Calculated properties

Gd2GeSi (Amm2), +1.6% biaxial strain in the (001) plane / DFT (PBEsol) / lattice constant a 3.945 Å / lattice constant b 4.339 Å / lattice constant c 10.57 Å / density 7.618 g/cm³ / mean distance to the nearest neighbour 2.781 Å / shortest distance from Si to its first shell of neighbours 2.584 Å
HfTiO4 (I-4m2) / DFT (PBE) / lattice constant a 3.911 Å / lattice constant c 10.15 Å / density 6.213 g/cm³ / mean distance to the nearest neighbour 1.997 Å / shortest distance from O to its first shell of neighbours 1.989 Å / longest distance from O to its first shell of neighbours 2.152 Å [measured: HfTiO4 (Pbcn): density = 7.21 g/cm³]
BaCaSb4O12 (P-31m) / DFT (PBEsol) / lattice constant a 5.305 Å / lattice constant c 10.81 Å / density 5.398 g/cm³ / mean distance to the nearest neighbour 2.066 Å / shortest distance from Sb to its first shell of neighbours 2.000 Å / longest distance from Sb to its first shell of neighbours 2.014 Å
SnGe3 (R3m) / DFT (PBEsol) / lattice constant a 4.174 Å / lattice constant c 20.49 Å / density 5.423 g/cm³ / mean distance to the nearest neighbour 2.511 Å
GaZnInO4 (#160), 7.5 GPa / DFT (PBEsol) / lattice constant a 3.272 Å / lattice constant c 25.39 Å / density 6.642 g/cm³ / mean distance to the nearest neighbour 1.955 Å / mean distance from the Zn site to its 4 nearest neighbours 1.957 Å [measured: GaZnInO4 (R-3m): density = 6.1 g/cm³ (single crystal, epitaxial film, X-ray reflectivity)]
Mn3Co (#123) / DFT (PBE) (remark: doubtful) / lattice constant a 4.053 Å / lattice constant c 2.848 Å / density 7.943 g/cm³ / mean distance to the nearest neighbour 2.477 Å / shortest distance from Mn to its first shell of neighbours 2.477 Å / longest distance from Mn to its first shell of neighbours 2.477 Å
FeMn3Zn4 (#123), ε_biax = +1% in the (001) plane / DFT (PBEsol) / lattice constant a 5.333 Å / lattice constant c 3.546 Å / density 7.939 g/cm³ / mean distance to the nearest neighbour 2.584 Å / shortest distance from Mn to its first shell of neighbours 2.588 Å / longest distance from Mn to its first shell of neighbours 2.666 Å
Pr5Ni6In11 (#65) / DFT (PBE) / lattice constant a 14.73 Å / lattice constant b 14.73 Å / lattice constant c 4.441 Å [measured: a = 14.579, b = 14.579, c = 4.4 Å (on the paper's own axes)]
CsK2ScV2O8 (#164), -3% uniaxial strain parallel to [11-20] / DFT (PBE) / lattice constant a 5.863 Å / lattice constant c 7.921 Å / density 3.492 g/cm³ / mean distance to the nearest neighbour 1.999 Å / shortest distance from Cs to its first shell of neighbours 3.203 Å / longest distance from Cs to its first shell of neighbours 3.471 Å
Nb4SiCN2 (#12), ε_biax = +1.5% in the (001) plane / DFT (PBE) / lattice constant a 10.48 Å / lattice constant b 3.140 Å / lattice constant c 6.861 Å / density 6.557 g/cm³ / mean distance to the nearest neighbour 2.207 Å / shortest distance from C to its first shell of neighbours 2.113 Å
VAg3 (Pm-3m), +0.5% uniaxial strain along [111] / DFT (PBE) / lattice constant a 4.137 Å / density 8.782 g/cm³ / mean distance to the nearest neighbour 2.919 Å / shortest distance from Ag to its first shell of neighbours 2.919 Å / longest distance from Ag to its first shell of neighbours 2.932 Å / mean transverse strain -0.143 %
MgSnO2 (#11), 9 GPa / PBE+D3(BJ) / lattice constant a 4.670 Å / lattice constant b 3.332 Å / lattice constant c 7.004 Å / density 5.374 g/cm³ / mean distance to the nearest neighbour 2.003 Å / mean distance from the Mg site to its 4 nearest neighbours 1.974 Å
delafossite AgAlO2 (R-3m) / DFT (PBEsol) / lattice constant a 2.882 Å / lattice constant c 18.27 Å / density 6.324 g/cm³ / mean distance to the nearest neighbour 1.962 Å / shortest distance from Al to its first shell of neighbours 1.920 Å / longest distance from Al to its first shell of neighbours 1.920 Å [measured: a = 2.89, c = 18.27 Å (3-layer polytype, powder)]
ordered TaS0.75Se1.25 (#6), ε_biax = +1% in the (001) plane / PBE+D3(BJ) / lattice constant a 5.910 Å / lattice constant b 3.410 Å / lattice constant c 12.48 Å / density 8.021 g/cm³ / mean distance to the nearest neighbour 2.523 Å / shortest distance from S to its first shell of neighbours 2.458 Å
NbMoPt6 (#187), +2% uniaxial strain parallel to [0001] / r2SCAN meta-GGA / lattice constant a 5.517 Å / lattice constant c 4.741 Å / density 18.06 g/cm³ / mean distance to the nearest neighbour 2.722 Å / shortest distance from Pt to its first shell of neighbours 2.691 Å / longest distance from Pt to its first shell of neighbours 2.872 Å
paraelectric SrBi2Ta2O9 (#139), ε_biax = -2% in the (001) plane / r2SCAN meta-GGA / lattice constant a 3.833 Å / lattice constant c 25.23 Å / density 9.064 g/cm³ / mean distance to the nearest neighbour 2.098 Å / shortest distance from O to its first shell of neighbours 1.894 Å / longest distance from O to its first shell of neighbours 2.294 Å [measured: unstrained SrBi2Ta2O9 (orthorhombic layered perovskite, Cmc21): density = 8.785 g/cm³ (theoretical density from lattice constants); unstrained SrBi2Ta2O9 (I4/mmm): a = 3.927, c = 25.142 Å (diffraction)]